Task: estimate the r²SCAN result for Zr3Ga2 (P4/mbm) (+3% [100]/[001] shear strain).
Answer: average nearest-neighbour interatomic distance 2.703 Å, shortest Zr nearest-neighbour distance 2.757 Å and maximum distance from Zr to its first-shell neighbors 3.706 Å

Q: What does MACE-MPA-0 (machine-learned potential) give for HfZr2SiO8 (Pmmm) (remark: without LO-TO splitting)?
A: The maximum zone-center phonon frequency (no LO-TO splitting) is 856 cm^-1.

Q: What does GGA-PBE give for SnCSi6 (R3m) (+1.5% biaxial strain parallel to (0001))?
A: The cell volume per atom is 19.5 Å³ per atom.

Task: estimate the GGA-PBEsol result for Ti4MoN5 (P-6m2).
Answer: ρ 6.207 g/cm³, average nearest-neighbour interatomic distance 2.113 Å, unit cell dimension a 2.854 Å, c-axis length 13.55 Å and average distance from the Ti site to its 6 nearest neighbors 2.138 Å

Q: What does GGA-PBE give for CoNiSi4 (R-3m)?
A: The ρ is 4.899 g/cm³, the average nearest-neighbour interatomic distance is 2.311 Å, the unit cell dimension a is 3.805 Å, the c-axis length is 18.65 Å and the average distance from the Co site to its 8 nearest neighbors is 2.313 Å.

Task: estimate the GGA-PBEsol result for CsLaAl2Ge2 (Pmm2).
Answer: formation energy -0.25 eV per atom

Q: What does PET-OMat-S (machine-learned potential) give for HfNb2CN2 (P3m1) (-1% biaxial strain parallel to (11-20))?
A: The cell volume per atom is 11.3 Å³ per atom.

Q: What does vdW-DF-cx give for CoPt3GeSi3 (Pm) (+2% biaxial strain parallel to (010))?
A: The cell volume per atom is 14.8 Å³ per atom.

Q: What does GGA-PBEsol give for LaBiAl2O6 (P4/mmm)?
A: The CBM effective mass is 0.41 m_0.

Q: What does MACE-MPA-0 (machine-learned potential) give for MgCdZnO3 (Imm2) (remark: without LO-TO splitting)?
A: The maximum zone-center phonon frequency (no LO-TO splitting) is 534 cm^-1.

Q: What does revPBE give for ordered MnSe0.5Te0.5 (P-6m2) (remark: doubtful)?
A: The electronic density of states near the Fermi level (within about 0.2 eV) is 0.065 states/eV per atom.

Task: estimate the MS2 result for Sc2InN3 (P-3m1) (at 4.5 GPa).
Answer: CBM effective mass 0.52 m_0

Q: What does GGA-PBE give for ordered Hf0.5Ti0.5Mo0.5W0.5O4 (Pmmm) ((100) biaxial strain, ε∥ = +2%, ε⊥ = 0)?
A: The average nearest-neighbour interatomic distance is 2.038 Å, the shortest Mo nearest-neighbour distance is 2.075 Å and the maximum distance from Mo to its first-shell neighbors is 2.121 Å.

Task: estimate the LDA result for CaSn2ZnO4 (I4mm) (+2% biaxial strain parallel to (001)).
Answer: calculated lowest direct bandgap 1.649 eV

Task: estimate the PET-MAD-S 1.6 (machine-learned potential) result for Sn3N4 (I-43d).
Answer: compression modulus 98 GPa
When Sn3N4 (Fd-3m) is measured, the bulk modulus is 158 GPa (powder, high-pressure X-ray diffraction in argon).

Q: What does GGA-PBEsol give for BaCaZr2O6 (P4/mmm)?
A: The cell volume per atom is 14.2 Å³ per atom.

Task: estimate the GGA-PBE result for In2Ga3AuSb6 (P3m1).
Answer: electronic density of states near the Fermi level (within about 0.4 eV) 0.310 states/eV per atom

Q: What does CHGNet 0.3.0 (machine-learned potential) give for NbAs (I41md) (on the lattice of NbP)?
A: The compression modulus is 288 GPa.
When NbAs (tetragonal, I41md) is measured, the bulk modulus is 179.6 GPa (powder, 300 K, high-pressure XRD).

Task: estimate the PBE+D3 result for Ag5CuSn2 (Pm) (ε_[001] = -2.4%, uniaxial).
Answer: electronic density of states near the Fermi level (within about 0.2 eV) 0.266 states/eV per atom

Q: What does rVV10 give for TaWSSe3 (P3m1) (-3.6% biaxial strain in the (11-20) plane)?
A: The electronic density of states near the Fermi level (within about 0.2 eV) is 0.419 states/eV per atom, the energy relative to the unstrained structure is 21.00 meV/atom and the half-trace of the in-plane stress tensor (compression negative) is -4.625 GPa.

Q: What does GGA-PBE give for TiAl2 (Cmmm) (+2.4% uniaxial strain along [100])?
A: The electronic density of states near the Fermi level (within about 0.2 eV) is 0.474 states/eV per atom, the energy relative to the unstrained structure is 4.696 meV/atom and the uniaxial stress (+ tensile, − compressive) is 3.954 GPa.

Task: estimate the GGA-PBEsol result for PbBiGaTe4 (I-4m2) (remark: doubtful).
Answer: electronic density of states near the Fermi level (within about 0.2 eV) 0.377 states/eV per atom

Q: What does GGA-PBE give for n = 2 Ruddlesden–Popper Sr3Ti2O7?
A: The orientationally averaged effective hole mass (harmonic average) is 1.441 m_0.

Task: estimate the PET-OMat-S (machine-learned potential) result for InAuSb2 (P3m1).
Answer: compression modulus 43 GPa